Calculations on zinc-blende ZnS (F-43m) (+3% biaxial strain in the (001) plane) with PBE+D3(BJ) yield an average volume per atom of 19.7 Å3/atom. Measurements on unstrained ZnS (F-43m) find a volume of 19.84 Å³/atom (diffraction). With MACE-MPA-0+D3(BJ) (machine-learned potential), we obtain for Sb$_2$Te$_3$ (R-3m) (biaxial ε$_∥$ = -1.5%, (0001) plane) an average volume per atom of 31.2 Å3/atom. In experiments on unstrained Sb2Te3 (R-3m), the volume is 31.97 Å³/atom (302 K, diffraction). With PBEsol, we obtain for ScCoTe (F-43m) an average volume per atom of 17.8 Å3/atom. Calculations on K4ZnP2 (C2221) with PET-OMAD-S+D3(BJ) (machine-learned potential) yield an average volume per atom of 28.4 Å3/atom. In the lab, K4ZnP2 (R-3m) shows a volume of 34.53 Å³/atom (diffraction). With SevenNet-0 (machine-learned potential), we obtain for LiICl$_2$ (R-3m) (remark: doubtful: it relaxed to a cell whose proportions differ from the given one's by over 8%) an average volume per atom of 37.2 Å3/atom. Calculations on Pt2SSe3 (C2/m) with PBE+D3(BJ) yield an average volume per atom of 19.3 Å3/atom. Calculations on Al$_2$InGaO$_6$ (P-6m2) with PBE yield an average volume per atom of 11.2 Å3/atom. Calculations on BaZnF$_4$ (R-3m) (at p = 10 GPa) with PBE+D3(BJ) yield an average volume per atom of 13.8 Å3/atom. In experiments on BaZnF4 (Cmc21) at ambient pressure, the volume is 14.79 Å³/atom (10 K, diffraction). With PBE+D3(BJ), we obtain for HfS3 (P21/m) (+4.5% biaxial strain in the (001) plane) an average volume per atom of 21.1 Å3/atom. With r2SCAN, we obtain for Ta3WMo2 (Amm2) an average volume per atom of 16.7 Å3/atom. With PET-OMat-S (machine-learned potential), we obtain for ordered Sc$_{0.5}$In$_{0.5}$N (R-3m) (biaxial ε$_∥$ = -1.6%, (0001) plane) an average volume per atom of 12.0 Å3/atom. With LDA, we obtain for MnSe (P6$_3$/mmc) (remark: not the ground state) an average volume per atom of 15.4 Å3/atom. In experiments on MnSe (P63mc), the volume is 24.70 Å³/atom (diffraction). With LDA, we obtain for SrPbRu$_2$O$_6$ (P4/mmm) (remark: doubtful) an average volume per atom of 11.8 Å3/atom. With PET-OMat-S (machine-learned potential), we obtain for tetragonal Ruddlesden–Popper La$_4$Ni$_3$O$_{10}$ (biaxial ε$_∥$ = -0.8%, (001) plane) an average volume per atom of 12.2 Å3/atom. In experiments on unstrained La4Ni3O10 (Cmce), the volume is 12.16 Å³/atom (diffraction). With PBEsol, we obtain for Ta$_2$O$_5$ (Pmmn) (biaxial ε$_∥$ = +3%, (100) plane) an average volume per atom of 14.3 Å3/atom. Experimentally, unstrained Ta2O5 (Pmmm) has a volume of 12.73 Å³/atom (diffraction). With PET-OMat-S (machine-learned potential), we obtain for LiCaN (Pnma) an average volume per atom of 14.4 Å3/atom. Calculations on RuIr (P-6m2) with LDA yield an average volume per atom of 13.5 Å3/atom. Calculations on HfZrNb2O8 (P-4m2) (-1% biaxial strain in the (001) plane) with PET-MAD-S 1.6 (machine-learned potential) yield an average volume per atom of 10.6 Å3/atom. With rigid-ion Morse (force field), we obtain for BaSrTi2O6 (P4/mmm) (+1.2% biaxial strain in the (100) plane) an average volume per atom of 12.6 Å3/atom. With PBE, we obtain for WRuN$_2$ (P3m1) an average volume per atom of 10.2 Å3/atom. With PBE+D3(BJ), we obtain for Al4TeSeS2 (P3m1, #156) (+1.5% uniaxial strain along [1-100]) an average volume per atom of 24.4 Å3/atom. Calculations on Cd$_2$SO (P4/mmm) with PBEsol yield an average volume per atom of 16.5 Å3/atom. Calculations on Mn$_2$Sb (P4/nmm) (AFM, alternating (100) planes) with PBEsol yield an average volume per atom of 14.9 Å3/atom. When Mn2Sb (P4/nmm) is measured, the volume is 18.17 Å³/atom (diffraction). Calculations on ordered Ge$_{0.625}$Si$_{0.375}$ (P3m1) with PBEsol yield an average volume per atom of 21.6 Å3/atom. Calculations on HfCo$_6$Si$_2$Ge$_4$ (P-6m2) with optB88-vdW yield an average volume per atom of 12.9 Å3/atom. With PET-OMat-S (machine-learned potential), we obtain for AuAg$_2$Cd (P3m1) an average volume per atom of 18.7 Å3/atom. Calculations on Na$_4$Ca$_2$CS$_2$ (P4/mmm) with PET-OMat-S (machine-learned potential) yield an average volume per atom of 23.1 Å3/atom. Calculations on Ni with LDA yield an average volume per atom of 10.0 Å3/atom. When it is measured, the volume is 10.94 Å³/atom (293 K, diffraction). Calculations on GeSiN$_2$O (Cm) with PBE yield an average volume per atom of 13.1 Å3/atom. With PBE, we obtain for stannite-type Cu$_2$ZnSnS$_4$ (biaxial ε$_∥$ = +0.8%, (100) plane) an average volume per atom of 20.6 Å3/atom. Experimentally, unstrained Cu2ZnSnS4 (I-4) has a volume of 20.02 Å³/atom (293 K, diffraction). Calculations on In$_3$GaPAs$_3$ (R3m) (-1.5% [11-20] uniaxial strain) with GFN1-xTB (tight binding) yield an average volume per atom of 26.1 Å3/atom. With LDA, we obtain for β-InSe an average volume per atom of 28.0 Å3/atom.